Simulation summary

Calculations on Cs2CdGeSO3 [P1] with rSCAN (remark: doubtful: it includes the strain energy of another functional's geometry) yield a formation energy of -1.54 eV/atom. Calculations on neutral interstitial O in monoclinic La4Te2SeS [#10] (relative to the pure elements, supercell of 32 atoms) with PBEsol yield a formation energy of -4.29 eV. Measurements on SrCaGe (Pnma) find a volume of 30.77 Å³/atom (diffraction). With PBEsol, we obtain for tetragonal SrCaGe [#129] a volume of 30.6 Å³/atom. With PBEsol, we obtain for a Pd-for-Co substitution in cubic Mn2CoAl [#216] (sublattice concentration 1/8) (remark: doubtful) a substitution energy of 0.20 eV.